Computed values

| crystal | symmetry | theory | remark | result | experiment |
|---|---|---|---|---|---|
| Ba₂PdUS₆ | C2/m | HSE06 | - | calculated E_g (direct) 1.42 eV; calculated band gap with SOC 1.13 eV; calculated min. direct gap (incl. SOC) 1.37 eV | - |
| SrCd₃Cl₈ | R3̄m | r2SCAN+rVV10 | - | calculated E_g (direct) 3.99 eV | - |
| K2Zr3OF12 | R-3m | HSE06 | - | calculated E_g (direct) 7.66 eV; calculated band gap with SOC 7.65 eV | - |
| FePtBr₆ | C2/c | HSE06 | - | calculated E_g (direct) 2.01 eV; calculated band gap with SOC 2.02 eV | - |
| Ba3Al2N4 | Pnna | HSE06 | - | calculated E_g (direct) 2.69 eV; calculated band gap with SOC 2.59 eV | - |
| HfMoO₄ | C2/m | r2SCAN+U | - | calculated E_g (direct) 1.57 eV; calculated band gap with SOC 1.54 eV | - |
| C₁₃H₈Cl₄N₂ | P1̄ | HSE06 | - | calculated E_g (direct) 3.89 eV; calculated band gap with SOC 3.83 eV | - |
| Sillén X1 phase BaBiO₂Br | - | HSE06 | - | calculated E_g (direct) 4.28 eV; calculated band gap with SOC 3.92 eV; calculated min. direct gap (incl. SOC) 3.98 eV | - |
| Cd2AuPuO6 | C2/m | HSE06 | - | calculated E_g (direct) 3.07 eV | - |
| Cu3(PO4)2 | R3 | HSE06 | - | calculated E_g (direct) 3.52 eV | - |
| TlHgPuCl₆ | P3̄1c | r2SCAN+U | - | calculated E_g (direct) 1.96 eV; calculated band gap with SOC 1.64 eV | - |
| Tl₃Ca₂PaSe₆ | C2/m | HSE06 | - | calculated E_g (direct) 2.12 eV; calculated band gap with SOC 1.96 eV; calculated min. direct gap (incl. SOC) 2.02 eV | - |
| BaTmAgSe₃ | Cmcm | r2SCAN+rVV10 | 4f levels left out | calculated E_g (direct) 1.91 eV | - |
| Cs₂NaFeF₆ | Fm3̄m | HSE06 | - | calculated E_g (direct) 5.31 eV | - |
| RbK₂IrO₂ | Pnnm | r2SCAN | - | calculated E_g (direct) 1.77 eV; calculated band gap with SOC 1.64 eV | - |
| Cr6O11 | P-1 | HSE06 | - | calculated E_g (direct) 0.21 eV | - |
| DySI | Pmmn | HSE06 | 4f levels left out | calculated E_g (direct) 3.48 eV; calculated band gap with SOC 3.30 eV; calculated min. direct gap (incl. SOC) 3.30 eV | - |
| Cs₂IrCl₅F | I4mm | r2SCAN+rVV10 | - | calculated E_g (direct) 0.33 eV | - |
| Pr₂Mn₂O₃Se₂ | I4/mmm | HSE06 | 4f levels left out | calculated E_g (direct) 3.12 eV | - |
| Ho₃Al₅O₁₂ | Ia3̄d | HSE06 | 4f levels left out | calculated E_g (direct) 6.35 eV | - |
| C₉H₁₅N₉OZn | Cc | HSE06 | - | calculated E_g (direct) 5.97 eV; calculated band gap with SOC 5.97 eV | - |
| C₂₀H₂₀Cu₅N₆O₁₄ | P1̄ | HSE06 | - | calculated E_g (direct) 3.87 eV | - |
| SiOF2 | P21 | HSE06 | - | calculated E_g (direct) 8.97 eV; calculated band gap with SOC 8.85 eV | - |
| SnS (tin monosulfide) | R3m | HSE06 | - | calculated E_g (direct) 0.28 eV; calculated band gap with SOC 0.16 eV; calculated min. direct gap (incl. SOC) 0.16 eV | SnS (orthorhombic layered Pmcn, Pnma): smallest direct gap = 1.29 eV (300 K, polarised photoluminescence); SnS (α, herzenbergite): band gap = 1.1 eV (bulk) |